## BiGaPd2Ti2 (110) surface in I-42d, No. 122, film thickness 6.5 Å
r2SCAN results
surface energy: 1.55 J/m²

## GaBNP, Ga_B^0 defect in a sheet, vs. pure elements, 32 atoms/cell
PBEsol+D3 results
remark: doubtful: it includes the strain energy of another functional's geometry
ΔE_f: 1.57 eV

## Zr2Ni2Ag in P4/mbm
r2SCAN results
density of states within about 0.4 eV of the Fermi energy: 0.715 states/eV per atom

## In3AuRh2Y3 in P-62m, No. 189
PET-MAD-S 1.6 (machine-learned potential) results
elastic constant C44: 54.39 GPa
Voigt-Reuss-Hill Poisson ratio ν_VRH: 0.343

## Au4Mn3 (110) surface in I4/mmm, No. 139, film thickness 7.0 Å
GAM results
remark: not the ground state; doubtful: it includes the strain energy of another functional's geometry
surface energy: 0.66 J/m²

## Ga3NP2 in Imm2, No. 44, As_P defect, 1 in every 10 substituted
AM05 results
calculated widest gap in the density of states around E_F: 0.277 eV
calculated HOMO-LUMO energy gap ΔE_HL: 0.277 eV

## Cu2CoIrS4 in Pm
r2SCAN results
bulk modulus B: 111 GPa

## Sn3Pt2RhLa3 (10-10) surface in P-62m, No. 189, film thickness 6.6 Å
r2SCAN+SOC results
work function φ: 2.73 eV

## Tl2MgSiTe4 in I-42m, No. 121
evGW@r2SCAN results
calculated widest gap in the density of states around E_F: 1.325 eV
calculated HOMO-LUMO energy gap ΔE_HL: 1.325 eV

## Ti4HfC5 in R-3m, No. 166, Zr_Hf defect, 1 in every 4 substituted
r2SCAN+SOC results
density of states within about 0.4 eV of the Fermi energy: 0.140 states/eV per atom

## Ag2Au10La in P-1, No. 2, Pb_Ag defect, 1 in every 4 substituted
r2SCAN+rVV10 results
density of states within about 0.4 eV of the Fermi energy: 0.326 states/eV per atom

## TiZrHf2O8 in P-42m, No. 111, vanadium-on-Ti substitution, 1 in every 4 substituted
r2SCAN results
net spin magnetisation per cell: 1 Bohr magnetons
max. atomic spin moment m_s: 0.825 Bohr magnetons

## Al3RhRu3Ti (110) surface in P4mm, No. 99, film thickness 10.6 Å
r2SCAN results
density of states within about 0.2 eV of the Fermi energy: 0.728 states/eV per atom

## Cd8S6TeSe in Pm, No. 6
PET-MAD-S 1.6 (machine-learned potential) results
v_t (polycrystal): 1.753 km s⁻¹
θ_D from elastic constants: 196.5 K

## A15 Nb3Pt in Pm-3n
r2SCAN results
D_calc: 11.40 g/cc
mean distance to the closest neighbouring atom: 2.660 Å
a-axis length: 5.168 Å
average distance from Nb to its 14 nearest neighbors: 3.003 Å
experimental value: density = 11.5 g/cm³, a = 5.153 Å

## RuB2 in Pmmn, (100) surface, 8.6 Å film
r2SCAN results
calculated electronic band gap: 0.00 eV
experimental value: bulk RuB2 (orthorhombic layered, puckered boron honeycomb, Pmmn): band gap = 0 eV (metallic, no gap)